Within HSE06@PBE, ordered Sn₀.₂₅Si₀.₇₅ (space group P4̄m2) is found to have a calculated largest energy gap near the Fermi level of 0.715 eV and a calculated ε(lowest unoccupied) − ε(highest occupied) of 0.715 eV. Within mBJ, AlInSe₄Zn (space group I4̄) is found to have a calculated largest energy gap near the Fermi level of 2.558 eV and a calculated ε(lowest unoccupied) − ε(highest occupied) of 2.558 eV. Se substituting for Te in Mg3Ag2Te4 (space group P-43m) (1 in 16) was studied in HSE06@PBE, where its calculated largest energy gap near the Fermi level equals 1.752 eV and its calculated ε(lowest unoccupied) − ε(highest occupied) equals 1.752 eV. Within r2SCAN, a mercury substitutional on aluminum (HgAl) in ordered Ga₀.₇₅Al₀.₂₅As₀.₇₅Sb₀.₂₅ (space group Amm2) (1 out of 4) is found to have a calculated largest energy gap near the Fermi level of 0.529 eV and a calculated ε(lowest unoccupied) − ε(highest occupied) of 0.000 eV. CuPt-ordered In₀.₅Al₀.₅P (space group R3m) was studied in AM05, where its calculated largest energy gap near the Fermi level equals 1.359 eV and its calculated ε(lowest unoccupied) − ε(highest occupied) equals 1.359 eV. In the lab, In0.5Al0.5P (alloy, F-43m) shows a smallest direct gap of 2.69 eV (film, 5 K). Within HSEsol, Al₅As₅Ga₃N₃ (space group Cm) (remark: doubtful: the step to a band edge, which was taken from another method's bands, may not hold here) is found to have a calculated largest energy gap near the Fermi level of 0.270 eV and a calculated ε(lowest unoccupied) − ε(highest occupied) of 0.270 eV. ordered Hf₀.₇₅Zr₀.₂₅O₂ (space group Pmm2) was studied in HSE06, where its calculated largest energy gap near the Fermi level equals 6.135 eV and its calculated ε(lowest unoccupied) − ε(highest occupied) equals 6.135 eV. Within HSE06@PBE, a carbon substitutional on nitrogen (CN) (next to 1 Ge and 2 Si) in ordered Ge₁.₅Si₁.₅N₄ (space group P6̄) (1 out of 24) (remark: doubtful) is found to have a calculated largest energy gap near the Fermi level of 2.139 eV. Within LDA, a neutral F interstitial in rutile ZnF2 (space group P42/mnm) (24-atom cell) is found to have a calculated largest energy gap near the Fermi level of 2.879 eV and a calculated ε(lowest unoccupied) − ε(highest occupied) of 0.406 eV. Experimentally, undoped ZnF2 (P42/mnm) has a band gap of 7.0 eV. CuPt-ordered GaP₀.₅As₀.₅ was studied in HSE06@PBE, where its calculated largest energy gap near the Fermi level equals 1.789 eV and its calculated ε(lowest unoccupied) − ε(highest occupied) equals 1.789 eV. Experiment gives GaP0.5As0.5 (alloy, F-43m) a band gap of 2.05 eV. Within HSE06@PBE, a neutral Se vacancy (site 5 of 7) in W4SSe7 (space group Pm) (24-atom cell) is found to have a calculated largest energy gap near the Fermi level of 0.916 eV and a calculated ε(lowest unoccupied) − ε(highest occupied) of 0.916 eV. A neutral Ga vacancy in CsGaS2-mC16 (space group C2/c) (32-atom cell) was studied in HSE06@PBE, where its calculated largest energy gap near the Fermi level equals 2.801 eV, its calculated ε(lowest unoccupied) − ε(highest occupied) equals 0.610 eV and its largest local spin magnetic moment μ_spin equals 0.201 μB.